1. Ba3Nb5O14N [P1]: r2SCANh calculated smallest direct gap 2.29 eV, bandgap calculated with spin–orbit coupling (SOC) 2.29 eV, density 5.73 g cm⁻³, energy relative to competing phases 27 meV atom⁻¹
2. tetragonal Cu2MgO4 [I41/a]: r2SCAN+U calculated smallest direct gap 1.00 eV
3. GeSiBr [P-3m1]: HSE06 calculated smallest direct gap 1.63 eV, bandgap calculated with spin–orbit coupling (SOC) 1.54 eV
4. Hg2Mo2As3PSe4 [Pm]: r2SCAN+rVV10 calculated smallest direct gap 1.03 eV
5. 2H-LiNbS2: r²SCAN calculated smallest direct gap 1.67 eV
6. orthorhombic sodium metaniobate (NaNbO3) [Cmc21]: r2SCANh calculated smallest direct gap 4.19 eV, bandgap calculated with spin–orbit coupling (SOC) 4.12 eV, density 4.63 g cm⁻³, energy relative to competing phases 75 meV atom⁻¹ [experimental value: NaNbO3 (Pbcm): smallest direct gap = 4.45 eV (295 K, spectroscopic ellipsometry); NaNbO3 (orthorhombic perovskite, Pbcm): band gap = 3.45 eV; NaNbO3 (orthorhombic, Pbcm): density = 4.55 g/cm³]
7. LaNiAsO6 [P6322]: HSE06 calculated smallest direct gap 3.22 eV
8. triclinic NaLaSn2(P2S6)2 [P1]: HSE06 calculated smallest direct gap 3.09 eV, bandgap calculated with spin–orbit coupling (SOC) 2.84 eV
9. tetragonal CsHTe [P4/nmm]: HSE06 calculated smallest direct gap 2.79 eV, bandgap calculated with spin–orbit coupling (SOC) 2.47 eV, density 4.00 g cm⁻³, energy relative to competing phases 61 meV atom⁻¹
10. triclinic ZnPd3O7 [P-1]: HSE06 calculated smallest direct gap 2.46 eV
11. tetragonal Be2AlPN4 [I-4]: HSE06 calculated smallest direct gap 5.01 eV, density 3.28 g cm⁻³
12. CuWMoO7 [P-1]: HSE06 calculated smallest direct gap 2.86 eV
13. rhombohedral LiBeSb [R3m]: HSE06 calculated smallest direct gap 2.16 eV, bandgap calculated with spin–orbit coupling (SOC) 1.29 eV
14. trigonal BeSnTe2 [P3m1]: HSE06 calculated smallest direct gap 1.45 eV
15. rhombohedral WBO3 [R-3c]: HSE06 calculated smallest direct gap 2.77 eV, bandgap calculated with spin–orbit coupling (SOC) 2.45 eV, density 8.05 g cm⁻³, energy relative to competing phases 294 meV atom⁻¹
16. Cs2BeGeTe4 [Cc]: HSE06 calculated smallest direct gap 1.05 eV, bandgap calculated with spin–orbit coupling (SOC) 0.94 eV
17. orthorhombic CsCu2NbTe4 [Ama2]: HSE06 calculated smallest direct gap 1.76 eV
18. triclinic dicopper selenide (Cu2Se) [P-1]: HSE06 calculated smallest direct gap 0.82 eV [experimental value: Cu2Se (fluorite, Fm-3m): band gap = 1.2 eV (300 K, direct, uncertain)]
19. cubic Cd3ZnTe4 [P-43m]: HSE06 calculated smallest direct gap 1.71 eV
20. ZnGaO(BO3) [Pnma]: HSE06 calculated smallest direct gap 4.64 eV, bandgap calculated with spin–orbit coupling (SOC) 4.64 eV
21. Ba2RuO5 [I4mm]: HSE06 calculated smallest direct gap 2.30 eV
22. rhombohedral Na9CoSi6O18 [R-3]: HSE06 calculated smallest direct gap 4.93 eV
23. rhombohedral CuSc2AsS2 [R3m]: HSE06 calculated smallest direct gap 1.78 eV
24. PbMnO3 [P63/mmc]: r2SCAN+U calculated smallest direct gap 1.89 eV
25. tetragonal Li2Ca2Sc3Ni4Zn3Sb7 [I-4m2]: HSE06 calculated smallest direct gap 0.16 eV, density 5.86 g cm⁻³
26. monoclinic K2TlGaSn4 [Cc]: HSE06 calculated smallest direct gap 0.73 eV
27. triclinic BaLaThCu3Sb4 [P1]: HSE06 calculated smallest direct gap 0.58 eV
28. orthorhombic Cs2HfWB2O9 [C2221]: HSE06 calculated smallest direct gap 5.69 eV
29. monoclinic tetraarsenic pentasulfide (As4S5) [P21/m]: HSE06+D3 calculated smallest direct gap 2.74 eV, density 3.58 g cm⁻³, energy relative to competing phases 16 meV atom⁻¹ [experimental value: density = 3.41 g/cm³ (uzonite, from X-ray cell)]
30. Pb4CuSe4Br [P3m1]: HSEsol calculated smallest direct gap 0.96 eV, density 7.83 g cm⁻³, energy relative to competing phases 27 meV atom⁻¹
31. triclinic LiLa2VO6 [P-1]: HSE06 calculated smallest direct gap 4.48 eV
32. tetragonal Be2SnGeP4 [I-4]: HSE06 calculated smallest direct gap 1.83 eV, bandgap calculated with spin–orbit coupling (SOC) 1.58 eV, density 3.73 g cm⁻³, energy relative to competing phases 18 meV atom⁻¹